DFT results

Crystal	Symmetry	System	Theory	Remark	Result	experiment
Pb6S2SeTe3	C2	neutral S vacancy (site 2 of 2), 36-atom cell	HSE06	-	average outward displacement of the defect's nearest neighbors -0.037 Å; max. displacement of host atoms 0.181 Å	-
Cd4AsSe2I	I-42m	(100) surface, 6.2 Å film	HSE06	-	theoretical minimum direct energy gap 2.506 eV	-
Cs3Na3As2	R-3m	Sb substituting for As, 1 in 8	HSE06	-	theoretical largest gap near E_F 0.776 eV; theoretical occupied-unoccupied gap 0.776 eV	-
MgCd3Hg2S6	Cm	gold-for-mercury substitution (site 1 of 2), 1 of 6 replaced	r2SCAN	-	theoretical largest gap near E_F 0.840 eV; theoretical occupied-unoccupied gap 0.000 eV	-
MgZnGeO4	Cm	-	rigid-ion Morse (force field)	-	Hill shear modulus 26.27 GPa; Young's modulus (Voigt–Reuss–Hill average) 72.79 GPa; maximum phonon frequency at Γ (simulation cell) 940.3 1/cm; VRH Poisson's ratio 0.386; longitudinal wave speed c_L in a polycrystal 5.608 km s⁻¹; speed of sound (shear waves, polycrystal) 2.420 km s⁻¹	-
Al2WO6	P-31m	(11-20) surface, 4.8 Å film	LDA	-	electron affinity (EA) 4.82 eV	-
MnAl6Si2 (10-10) surface	P-62m	5.9 Å thick film	PBEsol	-	magnetization M 0.14 μB per atom	-
UCuPO (100) surface	P4/nmm	5.6 Å thick film	r2SCAN	-	work function Φ 3.86 eV	-
V3Pd2	I4/mmm	neutral O interstitial, 25-atom cell	HSE06	-	density of states N(E) averaged over approximately E_F ± 0.4 eV 0.603 states/eV per atom	-
Zr2Sn3PtSe6Te6	Cm	-	rVV10	-	density of states N(E) averaged over approximately E_F ± 0.4 eV 0.294 states/eV per atom; ΔE_mix vs. P3m1 ZrPt2Se3Te3 and P3m1 ZrSn2Se3Te3 -16.61 meV/atom	-
TiTa2Ru4Al	R-3m	-	HISS	-	density of states N(E) averaged over approximately E_F ± 0.2 eV 0.197 states/eV per atom	-
Cu3Nb2O8	P-1	-	r2SCAN	not the ground state	max. atomic spin moment m_s 0.681 μ_B	ordered moment = 0.69 μB (triclinic, polar helicoidal magnetic phase, powder, for Cu, 1.6 K)
ZrAsS	C2/m	neutral N interstitial, 30-atom cell	r2SCAN	-	density of states N(E) averaged over approximately E_F ± 0.4 eV 0.120 states/eV per atom	-
Ba4Mg5La (110) surface	P4/mmm	8.9 Å thick film	SOGGA	-	work function Φ 2.66 eV	-
InAl3GaBP6	Cm	-	MACE-MPA-0 (machine-learned potential)	-	bulk modulus B_0 88 GPa	-
SrYAu2Zn2	P-3m1	-	HSE06	doubtful: it includes the strain energy of another functional's geometry	formation energy -0.63 eV per atom	-
Sn5BiSb4	Fmmm	indium-for-tin substitution (next to 1 Bi and 5 Sb), 1 of 15 replaced	PBEsol	-	substitution energy E_sub 0.03 eV	-
Mg2YPd4Al (11-20) surface	R-3m	11.3 Å thick film	vdW-DF2	doubtful: it includes the strain energy of another functional's geometry	surface energy σ 0.81 J/m2	-
MnFe8Co3Ni4	P4mm	-	PET-OMat-S (machine-learned potential)	-	elastic stiffness c44 105.5 GPa; VRH Poisson's ratio 0.282	-
rhombohedral Bi2Se3	R-3m	V substituting for Bi, 1 in 14	HSE06	-	M_tot per cell 2 μ_B; max. atomic spin moment m_s 2.037 μ_B	-
Pd6SnTe2	P-62m	-	r2SCAN-L	-	density of states N(E) averaged over approximately E_F ± 0.4 eV 0.453 states/eV per atom	-
TiTaCo2Al4	Pmm2	niobium-for-tantalum substitution, 1 of 4 replaced	BEEF-vdW	-	substitution energy E_sub -0.24 eV	-
SnPb3	I-42d	-	r2SCAN	-	calculated density 9.839 g cm⁻³; mean NN distance 3.137 Å; a-axis lattice constant 8.747 Å; c-axis length 6.532 Å; average distance between Sn and its 6 nearest neighbours 3.152 Å; average distance between Pb and its 6 nearest neighbours 3.249 Å	-
Rb3OI	Pm-3m	sulfur-for-iodine substitution, 1 of 8 replaced	PBEsol	-	M_tot per cell 1 μ_B; max. atomic spin moment m_s 0.131 μ_B	-
CdTiTeO6	P312	-	r2SCAN+D3(BJ)-ATM	-	formation energy -1.94 eV per atom	-
ZrRu2Si2	I4/mmm	-	HSE06	-	elastic stiffness c33 346.1 GPa; elastic stiffness c44 82.68 GPa; VRH Poisson's ratio 0.296; longitudinal wave speed c_L in a polycrystal 6.734 km s⁻¹; speed of sound (shear waves, polycrystal) 3.627 km s⁻¹; θ_D from elastic constants 485.3 K	-
ordered CdS0.25Te0.75	Pmm2	antimony-for-cadmium substitution (next to 4 Te), 1 of 16 replaced	HISS	-	theoretical largest gap near E_F 0.701 eV; max. atomic spin moment m_s 0.375 μ_B	-
La4CoBi2	I4/mmm	-	PBEsol	-	bulk modulus B_0 55 GPa	-
Sn3GeSi6	Cm	Pb substituting for Sn (site 1 of 3), 1 in 9	HSE06	-	theoretical largest gap near E_F 0.607 eV; theoretical occupied-unoccupied gap 0.607 eV	-
In7As5Sb2	Immm	neutral indium vacancy defect (site 3 of 4), 28 atoms per supercell	r2SCAN	-	average outward displacement of the defect's nearest neighbors 0.080 Å; max. displacement of host atoms 0.149 Å	-
In3NAsSb (010) surface	Cm	8.2 Å thick film	MS-PBEl	-	electron affinity (EA) 4.09 eV	-
HfSSe	P21/m	2D form, layer count 2	MS2	-	VBM depth below vacuum 6.01 eV	-